Q: What does PBEsol give for PdSi$_{2}$ in Fm-3m, no. 225 (on the lattice of PdAl2)?
A: The density of states within about 0.2 eV of the Fermi level is 0.333 states/eV per atom and the mean Fermi velocity is 8.016 10⁵ m/s.

Q: What does r²SCAN give for Nb2AuC in R3m?
A: The formation energy is -0.47 eV per atom.

Q: What does PET-OMat-S (machine-learned potential) give for ordered Ge$_{0.25}$Si$_{0.75}$ in P-4m2, no. 115?
A: The volume is 21.1 Å³ per atom.

Q: What does HSE06 give for HfNbPtSe$_{6}$ in P3m1, no. 156?
A: The theoretical band gap is 0.00 eV.

Task: estimate the PET-OMAD-S+D3(BJ) (machine-learned potential) result for In$_{3}$S$_{2}$Te in C2/m, no. 12.
Answer: volume 27.8 Å³ per atom

Q: What does PBEsol give for In$_{2}$MgSe$_{4}$ in I-4, no. 82?
A: The theoretical smallest direct gap is 1.277 eV.

Task: estimate the MACE-MPA-0+D3(BJ) (machine-learned potential) result for tungstenite (S$_{2}$W) in P6$_{3}$/mmc, no. 194 (at 3 GPa).
Answer: volume 17.1 Å³ per atom
Measurements on S2W (P63/mmc) at ambient pressure find a volume of 17.68 Å³/atom (diffraction).

Task: estimate the r²SCAN result for Ag2Zn2AlGaTe6 in P1.
Answer: theoretical band gap 0.68 eV